| compound | space group | system | functional | remark | result | expt. |
|---|---|---|---|---|---|---|
| SiGe | P3m1 | +1% uniaxial strain parallel to [0001] | DFT (PBEsol) | - | energy relative to the unstrained cell 1.058 meV/atom; uniaxial stress, positive in tension 1.577 GPa | - |
| chalcopyrite MgSiN2 | I-42d | - | CHGNet 0.3.0 (machine-learned potential) | - | volume 10.8 Å³/atom | - |
| NiPS3 | C2/m | (001) in-plane biaxial strain of +0.75% | rVV10 | - | net moment 0.00 μB/atom | - |
| BaMgMnSn2 | P4/nmm | - | DFT (PBE) | - | energy of formation -0.31 eV/atom | - |
| TlBiO3 | Pbcm | - | r2SCAN meta-GGA | - | mean electron mass 0.44 m_e | - |
| NaCl-type CrTe | - | - | HSEsol | - | net moment 2.00 μB/atom | CrTe (hexagonal pyrrhotite structure, P63/mmc): saturation moment per atom 1.2 μB (0 K) |
| B2NP | P3m1 | - | BLYP | - | calculated band gap 1.10 eV | - |
| CdCl2 | I-42d | - | DFT (PBE) | - | elastic constant C33 10.40 GPa; elastic constant C44 3.86 GPa; Poisson's ratio (Hill average) 0.274; longitudinal speed of sound in a polycrystal 1.494 km/s; transverse speed of sound in a polycrystal 0.834 km/s; elastic Debye temperature 84.94 K | - |
| FeCoNi | Imm2 | - | DFT (PBEsol) | - | volume 10.7 Å³/atom | - |
| MgCoO2 | Cm | under biaxial strain of +1% in the (100) plane, other dimensions fixed | DFT (PBE) | - | largest spin moment on one atom 2.379 μB; energy relative to the unstrained cell 1.751 meV/atom; mean in-plane stress, positive in tension 2.595 GPa | - |
| hexagonal WO3 | P6/mmm | - | DFT-LDA | - | calculated band gap 0.32 eV | WO3 (hexagonal, P6/mmm): band gap 2.74 eV (nanostructure, UV-vis diffuse reflectance) |
| Co3NiSi4 | R3 | (0001) in-plane biaxial strain of -0.75% | CHGNet 0.3.0 (machine-learned potential) | - | volume 10.9 Å³/atom | - |
| AgCuSe | Cmcm | applied [001]–[100] shear of +5.4% | DFT (PBEsol) | - | lowest optical phonon at the zone centre (negative if imaginary) 20.18 cm⁻¹ | - |
| VW2MoSi8 | P2/m | - | WC | doubtful: it includes the strain energy of another functional's geometry | energy of formation -0.48 eV/atom | - |
| Ca4Te3Se | Pm-3m | - | mBJ | - | hole mass (harmonic mean over directions) 0.394 m_e | - |
| ZrPtGe | F-43m | P = 2 GPa | SCAN | - | calculated band gap 1.53 eV | - |
| CsCl-type RhAl | - | - | MACE-MPA-0 (machine-learned potential) | - | volume 13.5 Å³/atom | - |
| Pb2ZrSnO6 | Cm | - | SevenNet-l3i5 (machine-learned potential) | - | energy of formation -1.91 eV/atom | - |
| β-Hg | I4/mmm | - | r2SCAN meta-GGA | doubtful: it relaxed to a cell whose proportions differ from the given one's by over 8% | volume 27.5 Å³/atom | Hg (P21/c): volume 45.13 Å³/atom (diffraction) |
| HfTi2VO8 | Cmmm | (010) in-plane biaxial strain of -1.6% | DFT-LDA | - | largest spin moment on one atom 0.788 μB; energy relative to the unstrained cell 11.95 meV/atom; mean in-plane stress, positive in tension -11.48 GPa | - |
| BiScPI | P3m1 | - | PBE+D3(BJ) | - | density 6.363 g/cm³; mean distance to the nearest neighbour 2.860 Å; lattice constant a 3.856 Å; lattice constant c 25.04 Å; mean distance from the Sc site to its first shell of neighbours 2.849 Å | - |
| defect chalcopyrite CdIn2Te4 | I-4 | +0.8% uniaxial strain parallel to [001] | DFT (PBE) | - | hole mass (harmonic mean over directions) 0.194 m_e | - |
| GaSc2BN4 | Pm | - | PET-MAD-S 1.6 (machine-learned potential) | - | volume 11.6 Å³/atom | - |
| Ta5Ti2C6Si | R3m | - | SCAN | - | density of states within about 0.4 eV of the Fermi level 0.393 states/eV per atom | - |
| α-LiH2N | I-4 | - | HSE06 hybrid DFT | - | calculated smallest direct gap 5.146 eV | - |
| Mo2Ru2CN3 | P3m1 | - | PW91 | - | calculated band gap 0.00 eV | - |
| SnSSe | - | freestanding sheet | HSE06 hybrid DFT | - | calculated band gap 1.72 eV | - |
| Hf4Ni7Ge6 | Im-3m | (001) in-plane biaxial strain of +4.5% | DFT-LDA | - | density of states within about 0.4 eV of the Fermi level 0.695 states/eV per atom | - |
| GaVC2 | R3m | - | PET-MAD-S 1.6 (machine-learned potential) | without LO-TO splitting | top optical phonon 784 cm-1 | - |
| thenardite (Na2SO4) | Fddd | +1% uniaxial strain along [100] | PET-MAD-S 1.6 (machine-learned potential) | - | energy relative to the unstrained cell 0.278 meV/atom; uniaxial stress, positive in tension 0.713 GPa | - |
| NaYV2O6 | Pmn2_1 | - | PBE+U | - | calculated gap between filled and empty bands at the mesh's k-points, which can be wider than the band gap (0 if under 0.1 eV) 1.10 eV | - |
| Ti7C3N4 | I4mm | - | PET-OMat-S (machine-learned potential) | - | elastic constant C44 163.8 GPa; Poisson's ratio (Hill average) 0.224; longitudinal speed of sound in a polycrystal 9.735 km/s; transverse speed of sound in a polycrystal 5.808 km/s; elastic Debye temperature 892.6 K | - |